Calculated properties

At the r2SCAN level, TmBi₂Se₄Br (space group P4/mmm, no. 123) shows a computed bandgap energy of 0.0 eV.
According to r2SCAN, Pb₆S₅Te (space group C2/m, no. 12) has a formation energy per atom of -0.6 eV/atom.
According to SevenNet-0 (machine-learned potential), strontium stannate (space group Cmcm, no. 63) has a lowest optical-branch frequency at the BZ center (negative for an imaginary mode) of 87.33 1/cm.
According to r2SCAN, YNi₂Si₂ (space group I4/mmm, no. 139) has an atomic volume of 15 Å^3/atom. Measurements on it find a volume of 14.97 Å³/atom (diffraction).
According to r2SCAN, ScInN2 (space group R-3m) (at 9 GPa) has a lattice parameter a of 3.222 Å, a lattice constant c of 15.46 Å, a crystallographic density D_x of 6.731 g/cm^3, a ⟨d_NN⟩ of 2.247 Å, a shortest center-to-vertex distance in the N coordination polyhedron of 2.231 Å and a longest N–neighbour distance in the first coordination sphere of 2.296 Å.
At the LDA level, MgZnPb₂As₄ (space group I-4, no. 82) shows a computed bandgap energy of 0.0 eV.
At the HSE06 level, Cs2KCoH6 (space group Fm-3m) shows a Poisson's ratio from the Hill-averaged bulk and shear moduli of 0.257, a longitudinal wave speed c_L in a polycrystal of 3.319 km/s, a transverse sound velocity v_t of the polycrystalline aggregate of 1.897 km/s and a θ_D from elastic constants of 247.1 K.
According to r2SCAN, Mg₄Pt₃AuAl₂ (space group C2, no. 5) has a crystallographic density D_x of 8.776 g/cm^3, a ⟨d_NN⟩ of 2.590 Å, a lattice parameter a of 8.896 Å, a b lattice parameter of 5.491 Å, a lattice constant c of 8.165 Å and an angle between the a and c axes of the conventional cell of 117.7 degrees.
According to N12, Li₃H₃P₂ (space group Pm, no. 6) has a formation energy per atom of -0.2 eV/atom.
According to PBEsol, indium(III) antimonide (space group P4₂/mnm, no. 136) has a lattice parameter a of 7.968 Å, a lattice constant c of 4.624 Å, a crystallographic density D_x of 5.353 g/cm^3 and a ⟨d_NN⟩ of 2.812 Å. In experiments on InSb (zincblende, F-43m), the density is 5.7751 g/cm³ (300 K).
According to PBEsol, La₂AgCuSi₂ (space group P-6m2, no. 187) (remark: doubtful: two programs disagree under PBEsol) has a Drude ħω_p (c-axis component) of 0.883 eV and a ρλ figure of merit for c-axis transport of 158.3 10⁻¹⁶ Ω m².
According to MACE-MPA-0 (machine-learned potential), Ag₂CdGeSeSTe₂ (space group Cm, no. 8) has an atomic volume of 29 Å^3/atom.
At the PBEsol level, Pb₃SnS₄ (space group R-3m, no. 166) (biaxially strained by +2.4% in the (0001) plane) shows an elastic strain energy of 7.218 meV atom⁻¹ and a mean in-plane stress σ_∥ (positive = tensile) of 1.871 GPa.
At the PET-OMAD-S (machine-learned potential) level, Mg4Au4AlGa3 (space group P-43m) shows a formation energy per atom of -0.4 eV/atom.
At the LDA level, sodium tetrahydrogallate (space group Cmcm, no. 63) shows a formation energy per atom of -0.2 eV/atom.
According to PET-OMat-S (machine-learned potential), Rb₂Mg₂AsBi (space group P4mm, no. 99) has an atomic volume of 33 Å^3/atom.
According to HSEsol, RhCuTe₄ (space group P2/m, no. 10) has a computed bandgap energy of 0.0 eV.
According to HSE06, eta-Hf3N2 (space group R-3m) has a lowest optical-branch frequency at the BZ center (negative for an imaginary mode) of 98.46 1/cm.
At the AM05 level, ScZn₃ (space group P6₃/mmc, no. 194) shows a near-Fermi-level density of states (DOS, window half-width ≈ 0.2 eV) of 0.477 states/eV per atom.
At the r2SCAN level, strontium aluminate (space group Pnma, no. 62) shows a lowest optical-branch frequency at the BZ center (negative for an imaginary mode) of 102.0 1/cm, an orientationally averaged electronic relative permittivity ε_r,∞ of 3.407 and an orientationally averaged refractive index in the long-wavelength limit of 1.846. In experiments on SrAl2O4 (P21), the refractive index is 1.649 (at 589 nm, least principal value).
According to PET-OMat-S (machine-learned potential), CdAl₄As₄Se (space group R3m, no. 160) (remark: without LO-TO splitting) has a highest phonon wavenumber at q = 0 (without LO–TO splitting) of 379 1/cm.
According to PBEsol, MgCaO₂ (space group R-3m, no. 166) has a static dielectric constant of 14.
According to HLE17, HfS₂Cl₂ (space group P-1, no. 2) has a directionally averaged hole effective mass (harmonic mean) of 3.630 m0.
At the PBEsol level, HgMn3S2Te2 (space group Cm) shows an atomic volume of 24 Å^3/atom.